scheelite-type ZrGeO$_{4}$ was studied in PBEsol, where its bulk elastic modulus equals 223 GPa. In experiments on it, the bulk modulus is 238 GPa (high-pressure angle-dispersive powder X-ray diffraction). A (10$\bar{1}$1) slab of palmierite-type Sr$_{3}$V$_{2}$O$_{8}$ was studied in band alignment (HSE06, as a correction to r2SCAN) (remark: about 1.9 eV more on a face of like energy; the crystal distorts in a learned potential), where its hole barrier height Φ$_{h}$ from GaN (HSE06) equals -0.40 eV. barium hafnium tungsten oxide (BaHfW$_{2}$O$_{6}$) (Amm2, #38) was studied in r2SCAN, where its ionisation energy of a hydrogen-like donor equals 135.3 meV, its donor Bohr radius equals 5.0 Å and its static dielectric constant for point-charge screening equals 10.6. The (50-1) surface of Hf3Sn7O20 (P2/m) was studied in r2SCAN, where its surface energy per unit area equals 1.3 J/m^2. Within PBEsol, Hf5Ir3B (P63/mcm) is found to have a volume per atom of 17 Å³/atom. A (0001) slab of hafnium platinum carbide (Hf$_{6}$Pt$_{8}$C$_{3}$) (P$\bar{3}$, #147) was studied in r2SCAN, where its surface energy per unit area equals 0.8 J/m^2. Within r2SCAN+U+rVV10, a (01$\bar{1}$) slab of CuSiO$_{3}$ (P$\bar{1}$, #2) is found to have a surface energy per unit area of 1.1 J/m^2. Ti3Os5Ge2 (P4/mbm) (no spin) was studied in r2SCAN, where its volume per atom equals 15 Å³/atom. Hf$_{4}$Ge$_{2}$SbTe (Amm2, #38) was studied in r2SCAN, where its heat of formation equals -0.7 eV per atom. Zn15Ti16RuO48 (R3) was studied in r2SCANh, where its calculated energy gap including spin-orbit interaction equals 2.14 eV, its density ρ equals 5.30 g/cm^3 and its E$_{compound}$ − E$_{competing}$ phases equals 21 meV/atom. Mg$_{12}$Cd$_{5}$SnSe$_{6}$S$_{12}$ (Cm, #8) was studied in HSEsol, where its magnetic moment equals 0.0 μB per atom. Within r2SCAN+rVV10, Bi2RuSbO6(SeO4)2 (P-31c, trigonal) is found to have a magnetic moment of 0.0 μB per atom.